DFT results

Ge₃N₄ in I4̄3d
functional: mBJ
theoretical band gap: 3.06 eV

TiWGe₄ in F222
functional: HSE06
theoretical band gap: 0.00 eV

InMoO₄F in C2/m, +3% strain along [001], no Poisson relaxation
functional: DD-r²SCANH
theoretical band gap: 7.42 eV

TaPdS₂ in P6̄m2, lattice fixed to that of VPdS₂
functional: HSE06
theoretical band gap: 0.00 eV

BeZn₃S₄ in R3m
functional: HSE06
theoretical band gap: 3.86 eV

Na3N in Pm-3m
functional: HSE06
theoretical band gap: 0.00 eV

In2Al2N3As in Cmm2, at 1.5 GPa
functional: HSE12
theoretical band gap: 0.18 eV

Ti₃In in Fmmm
functional: HISS
theoretical band gap: 0.00 eV

Cu₂CdSnSe₃Te in Cm, -0.5% isotropic strain within the (010) plane
functional: HSE06
theoretical band gap: 0.70 eV

CdCN2 in R-3m, +1.5% biaxial strain in the (11-20) plane
functional: HSE06
theoretical band gap: 3.46 eV

ZnAl₂Se₄ in P4̄2m
functional: HSE06
theoretical band gap: 3.09 eV
experimental value: ZnAl2Se4 (I-4): band gap = 3.52 eV (13 K, optical energy gap)

NbOClBr₂ in C2
functional: DD-r²SCANH
theoretical band gap: 3.95 eV

Ba₃Sb₂ in P3̄m1, lattice fixed to that of Ba₃Bi₂
functional: DD-RSH-CAM
theoretical band gap: 0.89 eV

ordered Cd₀.₆Zn₀.₄S₀.₈Se₀.₂ in R3m, -1.5% strain applied along the [112̄0] axis
functional: PBE0+SOC
theoretical band gap: 2.23 eV

LuCoC₂ in Amm2
functional: PBEsol
theoretical band gap: 0.00 eV
experimental value: band gap = 0 eV (a metal, no gap)

Mg6Ga3Si2Ge in C2, -0.8% biaxial strain in the (001) plane
functional: HISS
theoretical band gap: 0.00 eV